Simulation summary

[r2SCAN+rVV10] LiScTe2 (space group P-3m1): atomic volume = 26 Å³ per atom
[r²SCAN] CsNaPd₄As₄ (space group Amm2): atomic volume = 24 Å³ per atom
[r²SCAN] La₂Rh₅B₄ (space group Fmmm): atomic volume = 14 Å³ per atom; vs measured: volume 14.17 Å³/atom (diffraction)
[r²SCAN] Ni₃Al₂Ge (space group Cmcm): atomic volume = 12 Å³ per atom
[r2SCAN+rVV10] ThNTe (space group P4/nmm): atomic volume = 22 Å³ per atom
[r²SCAN] K₃V₅O₁₄ (space group P31m): atomic volume = 15 Å³ per atom; vs measured: volume 14.72 Å³/atom (100 K, diffraction)
[r²SCAN] SmCoGe₂ (space group Cmcm): atomic volume = 18 Å³ per atom
[r²SCAN] V2Au4Al2C (space group P-3m1): atomic volume = 15 Å³ per atom
[r²SCAN] Si₄BC₄P (space group R3m): atomic volume = 11 Å³ per atom
[r²SCAN] HfSnGeO6 (space group P312): atomic volume = 11 Å³ per atom
[r²SCAN] LaUSe₂ (space group R3̄m): atomic volume = 27 Å³ per atom
[r2SCAN+rVV10] RbAcRh₄As₄ (space group P4/mmm): atomic volume = 21 Å³ per atom
[r2SCAN+rVV10] Li4Re4O7SeF16 (space group P1): atomic volume = 13 Å³ per atom
[r²SCAN] Nd₄PO₄Cl (space group P3̄m1): atomic volume = 19 Å³ per atom
[r²SCAN] Pr₂Rh₃Ge₅ (space group Ibam): atomic volume = 19 Å³ per atom
[PBE] CsSc₄Ru₂Te₂ (space group P4/mmm): atomic volume = 28 Å³ per atom